First-principles data

Formula	Space group	System	Theory	Remark	Result	measured
MgCu2-type Rh2Ba	-	-	MACE-MPA-0 (machine-learned potential)	-	bulk modulus 91 GPa	-
BiLiTeO6	Imma	-	r2SCAN meta-GGA	-	mean electron effective mass 0.37 electron masses	-
Ti2ZrPb3O9	P4mm	-	HSE06 hybrid DFT	-	theoretical band gap 3.14 eV	-
HfGeO4	P-4m2	-	DFT (PBEsol)	-	formation energy -2.40 eV per atom	-
Co2RhRu	Cm	ε_biax = +2% in the (010) plane	TPSS	-	theoretical band gap 0.00 eV	-
NiCl2	-	ultrathin sheet	rVV10	-	electron affinity 5.65 eV	-
Hf4Nb2CN5	P-3m1	-	MS2	doubtful: it includes the strain energy of another functional's geometry	formation energy -1.45 eV per atom	-
GeSi2N4	Pm	ε_biax = +1% in the (001) plane	DFT (PBE)	-	longest distance from Si to its first shell of neighbours 1.786 Å; strain normal to the (001) plane -0.716 %	-
TiLi8O6	R-3	external pressure of 9 GPa	DFT (PBEsol)	doubtful	mean electron effective mass 3.53 electron masses	-
Sn2VMoS8	C2/m	-	DFT (PBEsol)	-	density of states within about 0.4 eV of the Fermi level 0.494 states/eV per atom	-
greenockite (CdS)	-	-	MACE-MPA-0+D3(BJ) (machine-learned potential)	-	volume 25.3 Å³ per atom	volume = 25.12 Å³/atom (diffraction)
CdO	Fm-3m	-	DFT (PBE)	doubtful	density of states within about 0.2 eV of the Fermi level 0.045 states/eV per atom	-
AuCu2Sb	F-43m	-	DFT-LDA	-	volume 16.0 Å³ per atom	-
ordered Mg0.5Zn0.5O	Pmn2_1	ε_biax = -0.8% in the (001) plane	DFT (PBE)	-	energy relative to the unstrained cell 1.102 meV/atom; mean in-plane stress, positive in tension -1.656 GPa	-
Hf2Ti3CN4	R3m	+0.75% shear strain between [0001] and [1-100]	DFT (PBE)	-	mean distance to the nearest neighbour 2.175 Å; shortest distance from C to its first shell of neighbours 2.162 Å; longest distance from C to its first shell of neighbours 2.235 Å	-
Fe3Pd	R-3m	on the lattice of Fe3Co	DFT-LDA	-	density of states within about 0.2 eV of the Fermi level 1.342 states/eV per atom; mean Fermi velocity 3.190 10⁵ m/s; spin polarisation near the Fermi level -11.68 %; largest spin moment on one atom 2.018 μB	-
GaAgPtCd	F-43m	-	SCAN	-	density of states within about 0.2 eV of the Fermi level 0.305 states/eV per atom; mean Fermi velocity 10.85 10⁵ m/s	-
ordered WSe0.5Te1.5	Pm	-	r²SCAN+D3(BJ)	-	density of states within about 0.4 eV of the Fermi level 0.213 states/eV per atom	-
AgBa2Sb	Fm-3m	(110) in-plane biaxial strain of +1%, no out-of-plane cell relaxation	DFT (PBE)	doubtful: the gap is so narrow that the bands may be inverted	hole mass (harmonic mean over directions) 0.216 m_e	-
HfSn2SiO8	Cmm2	-	MACE-MPA-0 (machine-learned potential)	-	formation energy -2.46 eV per atom	-
ordered GaTe0.5Se0.5	P-6m2	P-6m2 configuration, 5% heteroatomic pairs	r²SCAN+rVV10	doubtful: it includes the strain energy of another functional's geometry	formation energy -0.51 eV per atom	-
ordered Mg0.5Cd0.5Ge0.5Si0.5O3	R3	-	MACE-MPA-0 (machine-learned potential)	-	formation energy -2.19 eV per atom	-
AsF5	I4/m	-	PBE+D3(BJ)	doubtful	volume 13.7 Å³ per atom	AsF5 (P63/mmc): volume = 15.42 Å³/atom (diffraction)
TaAlBa2O6	P4/mmm	ε_biax = +2% in the (100) plane	HSE06@PBE	-	theoretical band gap 2.86 eV	-